Li3SrGaTe4 in P-43m / SevenNet-0+D3(BJ) (machine-learned potential) (remark: without LO-TO splitting) / top optical phonon: 362 cm⁻¹
SnSiO4 in P2 / rigid-ion Morse (force field) (remark: without LO-TO splitting) / top optical phonon: 994 cm⁻¹
GaAl2PAs2 in I-4m2, +2% biaxial strain in the (001) plane / GGA-PBE (remark: without LO-TO splitting) / top optical phonon: 391 cm⁻¹
Nb2CuAl in Pmmm, -1% biaxial strain in the (001) plane / GGA-PBEsol (remark: without LO-TO splitting) / top optical phonon: 355 cm⁻¹
Al2TaNbO8 in Cm / SevenNet-l3i5 (machine-learned potential) (remark: without LO-TO splitting) / top optical phonon: 918 cm⁻¹
Ca2ZrSnO6 in P4/mmm / WC (remark: without LO-TO splitting) / top optical phonon: 830 cm⁻¹
SiGe5P8 in Cc / PET-OMat-S+D3(BJ) (machine-learned potential) (remark: without LO-TO splitting) / top optical phonon: 515 cm⁻¹
InGa2N3 in I-4m2, +2% uniaxial strain along [001], other dimensions held / PET-OMat-S (machine-learned potential) (remark: without LO-TO splitting) / top optical phonon: 606 cm⁻¹
Li3Ag3H5Br in P3m1 / SevenNet-l3i5 (machine-learned potential) (remark: doubtful: it relaxed to a cell whose proportions differ from the given one's by over 8%; without LO-TO splitting) / top optical phonon: 1020 cm⁻¹
Na2Be2O3 in P21/c, +2.25% shear strain between [001] and [010] / r²SCAN (remark: without LO-TO splitting) / top optical phonon: 842 cm⁻¹
InAlN2 in P3m1, +3% uniaxial strain along [0001] / GGA-PBE (remark: without LO-TO splitting) / top optical phonon: 656 cm⁻¹
Au2PdIn in Pmmm / GGA-PBE (remark: without LO-TO splitting) / top optical phonon: 161 cm⁻¹
InLiO in P4/mmm / GGA-PBEsol (remark: without LO-TO splitting) / top optical phonon: 368 cm⁻¹
LaScO3 in P3m1 / MACE-MPA-0 (machine-learned potential) (remark: without LO-TO splitting) / top optical phonon: 560 cm⁻¹
zinc-blende InP in F-43m, -1% biaxial strain in the (001) plane / GGA-PBEsol (remark: without LO-TO splitting) / top optical phonon: 304 cm⁻¹ [measured: unstrained InP (zinc blende, F-43m): highest zone-centre phonon = 305 cm⁻¹ (single crystal, 300 K, Raman scattering)]
NaCa2Nb3O10 in P4/mmm / GGA-PBE (remark: without LO-TO splitting) / top optical phonon: 906 cm⁻¹
alpha-NaMnO2 in C2/m / MACE-MPA-0 (machine-learned potential) (remark: not the ground state; without LO-TO splitting) / top optical phonon: 527 cm⁻¹
Pb2ZrSnO6 in P4mm / MACE-MPA-0 (machine-learned potential) (remark: without LO-TO splitting) / top optical phonon: 695 cm⁻¹
NaHgSb in P63/mmc / GGA-PBE (remark: without LO-TO splitting) / top optical phonon: 131 cm⁻¹
CSi3 in P3m1 / GFN1-xTB (tight binding) (remark: without LO-TO splitting) / top optical phonon: 631 cm⁻¹
B1 LaSb / PET-OMat-S (machine-learned potential) (remark: without LO-TO splitting) / top optical phonon: 108 cm⁻¹
NaH in Fm-3m, -2.4% uniaxial strain along [001] / GGA-PBEsol (remark: without LO-TO splitting) / top optical phonon: 614 cm⁻¹ [measured: unstrained NaH (Fm-3m): highest zone-centre phonon = 500.3 cm⁻¹ (powder, zone-centre TO phonon)]
B4P2AsSb in Pmm2 / LDA (remark: without LO-TO splitting) / top optical phonon: 747 cm⁻¹
LiO in P-62m / GGA-PBEsol (remark: without LO-TO splitting) / top optical phonon: 899 cm⁻¹ [measured: LiO (P63/mmc): highest zone-centre phonon = 790 cm⁻¹ (powder, Raman)]